Computed values

Compound; Case; Method; Magnetic moment per atom [μB/atom]; measured
B2 CoFe; (001) plane strained biaxially by +2%; GGA-PBEsol; 2.25; unstrained Fe0.5Co0.5 (Pm-3m): saturation moment per atom 2.42 μB (magnetization)